LuAl(HF2)3F3 [R3, #146] by HSE06 hybrid DFT -> theoretical band gap 9.93 eV
cubic AlSb by HSEsol -> theoretical band gap 1.68 eV [expt.: band gap 1.6 eV (sphalerite, 298 K)]
AgFeS2 [P-4m2, #115] by r2SCAN meta-GGA -> theoretical band gap 0.47 eV [expt.: AgFeS2 (I-42d): band gap 0.88 eV (nanostructure, optical measurements on nanowire ensembles)]
K3PbF7 [Cm] by HSE06 hybrid DFT -> theoretical band gap 4.92 eV
Rb4TeBr2 [I4/mmm, #139] by HSE06 hybrid DFT -> theoretical band gap 2.71 eV
Co3O2(BO3) [P2/m] by r2SCAN+U -> theoretical band gap 0.00 eV
Bi2Se3 [Pnma, #62] by HSE06+D3 -> theoretical band gap 1.49 eV [expt.: Bi2Se3 (phase not stated): band gap 0.3 eV (approximate value)]
KInCr2O8 [R-3, #148] by HSE06 hybrid DFT -> theoretical band gap 4.06 eV
tetragonal KH2AsO4 by an optimally tuned hybrid with spin-orbit coupling -> theoretical band gap 8.29 eV
PbSnSeS [Pmn21, #31] by HSE06 hybrid DFT -> theoretical band gap 1.22 eV
MgInGaTe4 [I-4, #82] by HSE06 hybrid DFT -> theoretical band gap 2.12 eV
LuAgCu4S4 [P21/c] by HSE06 hybrid DFT -> theoretical band gap 1.77 eV
CrBO3 [R-3c, #167] by r2SCANh -> theoretical band gap 3.97 eV
K2AuP [Cmcm, #63] by GW (G₀W₀@r2SCAN) -> theoretical band gap 1.84 eV
K3P11 [Pbcn, #60] by HSE06 hybrid DFT -> theoretical band gap 2.75 eV
LiInSi2O6 [C2/c] by r2SCAN meta-GGA -> theoretical band gap 4.57 eV